- PtSnS$_{2}$Se (C2/m): hybrid DFT (HSE06) calculated band gap 1.66 eV
- CaPbTi$_{2}$O$_{6}$ (P4mm): DFT (LDA) calculated band gap 1.77 eV
- MgTe (Fm$\bar{3}$m): QSGW calculated band gap 1.65 eV; vs experiment: MgTe (phase not stated): band gap = 3.49 eV
- Cs$_{2}$HgSe$_{2}$ (I4/mmm): GW (G₀W₀@PBE) calculated band gap 3.50 eV; vs experiment: Cs2HgSe2 (Pbam): band gap = 2.9 eV (powder, diffuse reflectance)
- ZnPb3O4 (Pmm2): r2SCAN+rVV10 calculated band gap 2.03 eV
- Au$_{2}$HgGeS$_{2}$Te$_{2}$ (C2): hybrid DFT (HSE06) calculated band gap 1.70 eV
- KRbLaYS4 (P2/m): GW (G₀W₀@r2SCAN) calculated band gap 3.89 eV
- Hf$_{3}$C$_{2}$N (P$\bar{3}$m1), +5.4% [0001]/[1$\bar{1}$00] shear strain: hybrid DFT (HSE06) calculated band gap 0.00 eV
- Ga3AlP3Sb (R3m): hybrid DFT (HSE06) calculated band gap 0.65 eV
- HfPdCuGe$_{2}$ (I$\bar{4}$m2): N12 calculated band gap 0.00 eV
- Y$_{6}$Mg$_{2}$AlIn$_{3}$ (I4mm), with the lattice vectors of Y$_{6}$Zn$_{2}$AlIn$_{3}$: HISS calculated band gap 0.00 eV
- ZrPd6Sb (P4/mmm): hybrid DFT (HSE06) calculated band gap 0.00 eV
- K2TiRuO6 (Fm-3m): WC calculated band gap 0.00 eV
- CdIn$_{2}$Te$_{4}$ (I4/m): WC calculated band gap 0.58 eV; vs experiment: CdIn2Te4 (I-4): band gap = 1.15 eV (293 K, indirect, unpolarized, optical absorption)
- In$_{2}$Ga$_{2}$TeSe$_{5}$ (Cm): r2SCAN+D3(BJ) calculated band gap 1.20 eV
- VPdGe (P$\bar{6}$2m): DFT (r2SCAN) (remark: not the ground state) calculated band gap 0.00 eV
- Ca$_{2}$Ga$_{4}$SO$_{7}$ (R3m): DSH calculated band gap 4.37 eV
- TaTiMo$_{2}$ (C2/m): DFT (r2SCAN) calculated band gap 0.00 eV
- BaV$_{2}$PdO$_{8}$ (P$\bar{3}$), -1% (11$\bar{2}$0) biaxial strain: DD-RSH-CAM calculated band gap 4.42 eV
- CdI2-type VI$_{2}$, uniaxially strained by -3% along [1$\bar{1}$00]: r2SCAN+D3(BJ)+SOC calculated band gap 1.90 eV
- Y$_{3}$Ru$_{2}$In (P4/mmm), -1% (110) biaxial strain: hybrid DFT (HSE06) calculated band gap 0.00 eV
- AlS (P63/mmc), at 1.5 GPa: r2SCAN+D3(BJ) calculated band gap 1.71 eV
- Ga$_{4}$NP$_{2}$Sb (P3m1), uniaxially strained by -1% along [1$\bar{1}$00]: hybrid DFT (HSE06) calculated band gap 0.00 eV
- ordered In$_{0.5}$Al$_{0.5}$Sb (R3m), +1.5% (0001) biaxial strain: PBEsol+D3 calculated band gap 0.25 eV